Computed values

PBEsol predicts that Ni3Mg2Si (space group R-3m) (-3% axial strain in the [0001] direction) has a volume of 12.7 A^3/atom. r²SCAN+rVV10 predicts that NiCo2Mo3Si3 (space group P3m1) has a volume of 14.0 A^3/atom. r²SCAN+rVV10 predicts that C2H7N3S2 (space group P-1) (at a pressure of 3 GPa) has a volume of 8.6 A^3/atom. PBEsol gives Al5Ga3P7As (space group R3m) ((0001) plane strained biaxially by +1.5%) (remark: doubtful) a CBM effective mass of 0.36 m_e. PBEsol+SOC predicts that InTiBr6 (space group R-3) has a near-Fermi-level density of states (DOS, window half-width ≈ 0.2 eV) of 0.341 states/eV per atom. r2SCAN gives epsilon-dititanium nitride a volume of 12.3 A^3/atom. As measured, it has a volume of 12.37 Å³/atom (diffraction). r2SCAN predicts that CsCl-type RuV (at a pressure of 16 GPa) has a unit cell dimension a of 2.934 Å, a D_calc of 9.991 g/cm3, an average distance from each atom to its closest neighbor of 2.541 Å, a shortest V–neighbor distance in the first coordination shell of 2.541 Å, a longest V bond length in the first coordination shell of 2.541 Å and a relative change in volume ΔV/V0 of -5.131 %. In experiments on RuV (Pm-3m) at ambient pressure, a = 3.003 Å (polycrystal, X-ray diffraction). MACE-MPA-0 (machine-learned potential) gives 27H-carborundum ((0001) in-plane biaxial strain of +1%, no out-of-plane cell relaxation) an energy relative to the unstrained structure of 3.827 meV per atom and a mean in-plane normal stress in the tension-positive convention of 5.708 GPa. HLE17 gives CdGdAsO (space group P4/nmm) ((001) plane strained biaxially by -0.8%) a magnetization M of 1.75 μB per atom. PBEsol predicts that GaSc2N3 (space group Cmcm) (-3% biaxial strain in the (100) plane) has a theoretical Eg (direct) of 1.134 eV. r²SCAN+D3(BJ)-ATM gives La4Zr3ScBi2Sb2 (space group C2) (remark: doubtful: it includes the strain energy of another functional's geometry) a formation energy per atom of -0.84 eV/atom. HSE06 gives RbK2AsF6 (space group Fm-3m) a photon energy at which the absorption coefficient reaches 10 μm⁻¹ of 5.434 eV, a reflectance R at λ = 589 nm of 3.687 %, a refractive index at 589 nm of 1.475, an extinction coefficient at 589 nm of 0.000, a refractive index at 193 nm of 2.037 and an extinction coefficient at 193 nm of 0.411. PBEsol predicts that NaBaCdAs (space group P4/nmm) (remark: without LO-TO splitting) has a highest optical phonon frequency at Γ of 150 cm-1. HSE06 gives AlGa2N3 (space group C222) a D_calc of 5.228 g/cm3, an average distance from each atom to its closest neighbor of 1.910 Å, a unit cell dimension a of 4.454 Å, a b-axis length of 13.36 Å and a c-axis length of 4.450 Å. HSE06 predicts that Pd2Ni2Pt4Zn (space group Imm2) has a magnetization M of 0.40 μB per atom. optB86b-vdW gives Pt4Fe3Si (space group I4/mmm) (at the lattice parameters of Fe3Co4Si) a magnetization M of 0.93 μB per atom.